Benchmark for Mn(BH4)2 (P-4n2)

Volume: calculated: r2SCAN 8.28 Å³/atom | lab: 8.51 Å³/atom (295 K, diffraction)